FeCr2O4 (space group Fd-3m)
functional: BEEF-vdW
bulk modulus: 160 GPa
experimental value: bulk modulus 203.3 GPa (chromite, spinel, single crystal, 298 K, adiabatic)

perovskite NaOsO₃
functional: vdW-DF3-opt2
bulk modulus: 161 GPa
experimental value: bulk modulus 152 GPa (orthorhombic perovskite, synchrotron XRD compression to 41 GPa)

hcp Gd
functional: RPBE
bulk modulus: 31 GPa
experimental value: bulk modulus 38.3 GPa (measurement temperature between 1 and 300 K)

calcium iron oxide (Ca₂Fe₂O₅) (space group Pnma, no. 62)
functional: DFT (r2SCAN)
bulk modulus: 138 GPa

delafossite CuCrO₂
functional: optB86b-vdW
bulk modulus: 155 GPa
experimental value: bulk modulus 156 GPa (delafossite, rhombohedral, powder, high-pressure XRD)

paraguanajuatite (Bi₂Se₃)
functional: r2SCANh, Reuss's bound, as under hydrostatic pressure
bulk modulus: 20 GPa
experimental value: bulk modulus 53 GPa (rhombohedral tetradymite, 300 K, high-pressure powder XRD)

filled skutterudite PrRu₄P₁₂
functional: r2SCAN, Reuss's bound at 300 K
bulk modulus: 168 GPa
experimental value: bulk modulus 207 GPa (give or take 12, at room temperature, by x-ray diffraction under pressure, on a powder)

gamma-CuBr
functional: BLYP
bulk modulus: 35 GPa
experimental value: bulk modulus 36.6 GPa (powder, high-pressure neutron diffraction)

intermetallic CaZn₂ (space group Imma, no. 74)
functional: DFT (PBEsol)
bulk modulus: 52 GPa

chromium oxide (Cr₂O₃) (space group R-3c, no. 167)
functional: PET-OMat, Reuss's bound at 300 K, on a structure that the potential relaxed and DFT didn't
bulk modulus: 188 GPa
experimental value: bulk modulus 224 GPa (corundum)

orthorhombic BeSiN₂ (space group Pna2₁, no. 33)
functional: r2SCAN+rVV10
bulk modulus: 238 GPa

sylvanite (AgAuTe₄)
functional: r2SCAN+rVV10
bulk modulus: 36 GPa
experimental value: bulk modulus 41.1 GPa (low-pressure monoclinic P2/c, single crystal, 300 K, high-pressure XRD)

skutterudite RhSb₃
functional: DFT (LDA)
bulk modulus: 106 GPa
experimental value: bulk modulus 95 GPa (skutterudite, powder, 298 K, Birch fit below 10 GPa, B0' fixed at 6, high-pressure XRD)

Mo₂BC (space group Cmcm, no. 63)
functional: revTPSS
bulk modulus: 337 GPa

NaCl-type LiH
functional: PET-MAD, Reuss's bound at 300 K, on a structure that the potential relaxed and DFT didn't
bulk modulus: 36 GPa
experimental value: bulk modulus 35.3 GPa (polycrystal, 298 K, isothermal, 6Li isotope, Born-Mayer fit, static compression)

hexagonal close-packed Tb
functional: vdW-DF-cx
bulk modulus: 42 GPa
experimental value: bulk modulus 39 GPa (polycrystal, 298 K)

CoPt3 (space group Pm-3m)
functional: optB86b-vdW
bulk modulus: 227 GPa

NaCl-type SmTe, 4f electrons in the valence
functional: PBE0
bulk modulus: 34 GPa
experimental value: bulk modulus 40 GPa (298 K)

pyrite-type NiS₂
functional: BEEF-vdW
bulk modulus: 81 GPa
experimental value: bulk modulus 109 GPa (vaesite, isothermal, linear P-V fit to 4 GPa, static compression)

monoclinic Ga₂O₃
functional: HSEsol
bulk modulus: 192 GPa
experimental value: bulk modulus 185 GPa (β, Voigt average from measured single-crystal stiffnesses)

wolframite-type InTaO₄
functional: r2SCAN+D4
bulk modulus: 192 GPa
experimental value: bulk modulus 179 GPa (wolframite)

hexagonal Ti₅Si₃
functional: DFT (r2SCAN)
bulk modulus: 147 GPa
experimental value: bulk modulus 140 GPa (single crystal, Hill average of elastic constants measured by resonance)

bismuth manganese oxide (BiMn₂O₅) (space group Pbam, no. 55)
functional: PBE, Reuss's bound, as under hydrostatic pressure
bulk modulus: 127 GPa
experimental value: bulk modulus 138 GPa (synchrotron powder XRD in diamond anvil cell)

B1 MgO
functional: revTPSS
bulk modulus: 158 GPa
experimental value: bulk modulus 160.3 GPa (ground-state structure, not zinc-blende)

rock-salt CaO (space group Fm-3m, no. 225)
functional: vdW-DF3-opt2
bulk modulus: 115 GPa
experimental value: bulk modulus 105.9 GPa (rocksalt)

ZnTe (space group F-43m)
functional: r2SCAN+D3
bulk modulus: 52 GPa
experimental value: bulk modulus 50.9 GPa

alpha-Ti₃SiC₂
functional: DFT (r2SCAN)
bulk modulus: 193 GPa
experimental value: bulk modulus 206 GPa (MAX phase)

pyrochlore Yb₂Ti₂O₇
functional: PBE+D3
bulk modulus: 182 GPa
experimental value: bulk modulus 219 GPa (high-pressure X-ray diffraction)

NH₄Cl (space group P-43m, no. 215)
functional: r2SCAN0
bulk modulus: 26 GPa
experimental value: NH4Cl (solid, Pm-3m): bulk modulus 17.8 GPa (293 K, cubic, from single-crystal elastic constants)

L12 FeNi₃ (space group Pm-3m, no. 221)
functional: PBE+D3
bulk modulus: 213 GPa

β-LiGaO₂
functional: vdW-DF2
bulk modulus: 84 GPa

AlB2-type HfB2 (space group P6/mmm)
functional: optB86b-vdW
bulk modulus: 258 GPa
experimental value: bulk modulus 222 GPa